- Mg4Rh2PtAu (R-3m): PBEsol+DMFT largest persistent d-electron local moment in the paramagnet 0.000 μB, instantaneous d-shell moment (maximum over sites) 0.959 μB, quasiparticle mass renormalization 1.040
- Nb2TiMoC4 (I-4m2), neutral titanium antisite on the niobium site (site 2 of 2), supercell of 32 atoms: r2SCAN mean density of states in a window of roughly ±0.4 eV centred on E_F 0.397 states/eV per atom
- Ga4TeSeS2, neutral gallium-site vacancy (next to 1 Ga, 2 S and 1 Se) in a sheet, supercell of 32 atoms: r2SCAN (remark: doubtful) work function Φ 6.22 eV
- ordered In0.8Ga0.2N (Imm2), (100) surface, 5.2 Å slab: HSE06 calculated band gap 1.37 eV [expt.: In0.8Ga0.2N (alloy, P63mc): band gap 0.98 eV (film, 10 K, photoluminescence)]
- MgPd2Zn (P4/mmm), neutral Pd-on-Zn antisite, 32-atom cell: PBEsol mean density of states in a window of roughly ±0.4 eV centred on E_F 0.253 states/eV per atom
- PtAg (P-3m1): LDA calculated band gap 0.00 eV
- FrTlCl3 (Fm-3m): PBEsol elastic modulus C44 3.90 GPa, VRH Poisson's ratio 0.343, longitudinal wave speed c_L in a polycrystal 2.396 km s⁻¹, aggregate shear-wave velocity V_S 1.173 km s⁻¹, Θ_D (elastic) 121.2 K
- Nb5Ru3 (P4/mmm), (110) surface, 9.0 Å slab: r²SCAN+SOC mean density of states in a window of roughly ±0.2 eV centred on E_F 0.872 states/eV per atom
- Y5Au4Al (P4/mmm), (110) surface, 7.5 Å film: HSE06 calculated band gap 0.00 eV
- Zn7S3Se4 (R3m), bismuth substitutional on selenium (site 2 of 4), 1 out of 12: LDA (remark: doubtful: the moment doesn't fit the electron count, so bands are partly filled on this k-mesh) net spin magnetisation per cell 0.554 μB, highest spin moment of any atom 0.103 μB
- Ca2MgO3 (P-3m1), phosphorus substitutional on oxygen (next to 3 Ca and 3 Mg), 1 out of 12: r²SCAN+rVV10 net spin magnetisation per cell 1 μB, highest spin moment of any atom 0.433 μB
- Cs2SeTe2 (Cmc21): MACE-MPA-0 (machine-learned potential) (remark: doubtful: it relaxed to a cell whose proportions differ from the given one's by over 8%) Hill-averaged shear modulus G_H 4.46 GPa, VRH-averaged elastic modulus E 11.61 GPa, highest Γ-point phonon frequency of the simulation cell 200.1 cm⁻¹, VRH Poisson's ratio 0.301, longitudinal wave speed c_L in a polycrystal 1.938 km s⁻¹, aggregate shear-wave velocity V_S 1.033 km s⁻¹